{"formula": "1T-titanium diselenide", "case": "ultrathin sheet, 1 layer", "xc": "PBE+D3(BJ)", "formation energy [eV/atom]": -1.0}
{"formula": "Cu3TaSeS3", "sg": "R3m", "xc": "rev-vdW-DF2", "remark": "doubtful: it includes the strain energy of another functional's geometry", "formation energy [eV/atom]": -0.7}
{"formula": "Hg8SeS3Te4", "sg": "P3m1", "xc": "DFT (PBE)", "remark": "doubtful: it includes the strain energy of another functional's geometry", "formation energy [eV/atom]": -0.1}
{"formula": "hafnium titanate", "sg": "I-4m2", "lab value": "HfTiO4 (orthorhombic alpha-PbO2 type, disordered, Pbcn): formation enthalpy -2034 kJ/mol (powder, 298 K, oxide-melt solution calorimetry with tabulated oxide enthalpies)", "xc": "rSCAN", "remark": "doubtful: it includes the strain energy of another functional's geometry", "formation energy [eV/atom]": -3.6}
{"formula": "Al2As4Ga3P", "sg": "Cm", "xc": "DFT-LDA", "formation energy [eV/atom]": -0.4}
{"formula": "Cd3SSe3Zn", "sg": "Pm", "xc": "DFT-LDA", "formation energy [eV/atom]": -0.6}
{"formula": "B6Mg3Ni20", "sg": "Fm-3m", "xc": "DFT (PBEsol)", "formation energy [eV/atom]": -0.3}
{"formula": "Mo2SeTe3", "sg": "Pmn2_1", "xc": "PET-MAD-S 1.6 (machine-learned potential)", "remark": "doubtful: it includes the strain energy of another functional's geometry", "formation energy [eV/atom]": -0.4}
{"formula": "Br4Nb2S3Se", "sg": "Cm", "case": "ultrathin sheet, 1 layer", "xc": "MACE-MPA-0+D3(BJ) (machine-learned potential)", "formation energy [eV/atom]": -1.0}
{"formula": "C4Ir6LuY", "sg": "P6/mmm", "xc": "SCAN", "remark": "doubtful: it includes the strain energy of another functional's geometry", "formation energy [eV/atom]": 0.1}
{"formula": "PdSi2Ti", "sg": "P2_1/m", "xc": "vdW-DF-cx", "remark": "doubtful: it includes the strain energy of another functional's geometry", "formation energy [eV/atom]": -0.5}
{"formula": "Cu2Al3", "sg": "C2/m", "xc": "DFT (PBEsol)", "formation energy [eV/atom]": -0.1}
{"formula": "NbBiCl", "sg": "P3m1", "xc": "rev-vdW-DF2", "formation energy [eV/atom]": -0.5}
{"formula": "Al3InN6Sc2", "sg": "C2/m", "xc": "DFT-LDA", "remark": "doubtful: it includes the strain energy of another functional's geometry", "formation energy [eV/atom]": -1.3}
{"formula": "GaInSe3", "sg": "R3m", "case": "ultrathin sheet, 1 layer", "xc": "PBE+D3(BJ)", "formation energy [eV/atom]": -0.5}
{"formula": "AlB6InN8", "sg": "Cm", "xc": "r2SCAN meta-GGA", "remark": "doubtful: it includes the strain energy of another functional's geometry", "formation energy [eV/atom]": -0.8}